According to r²SCAN, rhombohedral HgAlSbTe (R3m) has an effective mass of electrons of 0.05 m₀.
According to PBEsol, tetragonal germanium(IV) sulfide (GeS2) (I-42d) (-1.2% strain applied along the [110] axis) has an average volume per atom of 23.3 Å³ per atom. Measurements on unstrained GeS2 (I-42d) find a volume of 22.88 Å³/atom (diffraction).
According to HSE06, trigonal Pt2CuAl3 (P-3m1) has a minimum optical phonon frequency ω_min at the Γ point (imaginary modes negative) of 58.82 cm-1.
According to PBEsol, orthorhombic ScZnAlO4 (Imma) has a calculated band gap of 3.38 eV.
At the PBEsol level, cubic Pd2AgSn (Fm-3m) (remark: without LO-TO splitting) shows a highest optical phonon frequency at Γ of 174 cm-1.
According to r²SCAN, PbSnSeTe (R3m) (remark: doubtful: the cell's symmetry or starting geometry may have kept it from a lower structure) has an average volume per atom of 30.9 Å³ per atom.
According to MS-PBEl, hexagonal Ti2W3N5 (P-6m2) has an electronic DOS in a window of about ±0.2 eV centered on the Fermi energy of 0.281 states/eV per atom.
At the PET-OMat-S (machine-learned potential) level, tetragonal YRu2GeP (I4mm) shows a bulk modulus B0 of 148 GPa.
At the LDA level, tetragonal Ba4BiTe2I (I4/mmm) shows a reciprocal of the direction-averaged inverse hole effective mass of 0.308 m₀.
At the r2SCAN+SOC level, Zr2TaNbGe2 (Immm) shows an average volume per atom of 18.6 Å³ per atom.
At the HSE06+D3 level, trigonal AsSeCl (P3m1) (ε_biax = +3% in the (0001) plane) shows a calculated minimum direct band gap of 1.727 eV, an energy relative to the unstrained structure of 13.74 meV per atom and an average of the two in-plane principal stresses (tension taken as positive) of 2.950 GPa.
According to SevenNet-l3i5 (machine-learned potential), hexagonal Ni2Cu3Al3 (P-62m) (remark: without LO-TO splitting) has a highest optical phonon frequency at Γ of 373 cm-1.